Calculated properties

Crystal	Symmetry	Case	expt.	Method	Remark	Net moment [μB per atom]
Fe2Ir	C2/m	-	-	PBEsol	-	1.68
MoPt3	No. 221	-	-	HSE12s	-	0.57
hexagonal FeGe	P6/mmm	+1.6% uniaxial strain along [11-20]	unstrained FeGe (cubic B20, P213): saturation moment per atom 0.5 μB	rMS-RPBEl	-	0.70
LaCmBr3Cl3	No. 174	+3% uniaxial strain along [11-20]	-	r2SCAN50	-	0.88
Ag2MnGaSe4	No. 42	-	-	r²SCAN	-	0.50
MnFe	No. 65	+2.4% biaxial strain in the (010) plane, other dimensions held	-	r²SCAN	doubtful: it relaxed to a cell whose proportions differ from the given one's by over 8%	3.23
Hf3FeIr2	P4/mmm	-1.2% biaxial strain in the (001) plane	-	r²SCAN	doubtful	0.28
Zr3CrSe6	No. 148	-	-	HSE06	-	0.43
MnNi2Li	Fm-3m	on the lattice of MnPd2Li	-	PBEsol	-	1.14
FeCN2	Cmcm	-	-	PBEsol+SOC	-	0.00
TaWFe2Co8	No. 115	-	-	PBEsol	-	0.95
Zr2FeNi9	No. 123	-	-	SOGGA	-	0.40
rhombohedral LaFeO3	-	-	LaFeO3 (orthorhombic perovskite, Pnma): saturation moment per atom 0.0088 μB (single crystal, in a saturating field, weak ferromagnetic moment of canted antiferromagnet, bulk)	LDA	-	0.79
TiFe2Cd	P4/mmm	-	-	WC	doubtful	0.74
AcMnTeO6	No. 163	-	-	HSE03	-	0.44
Fe3Pt	No. 123	-	Fe0.75Pt0.25 (Pm-3m): saturation moment per atom 2.15 μB	LDA	-	2.06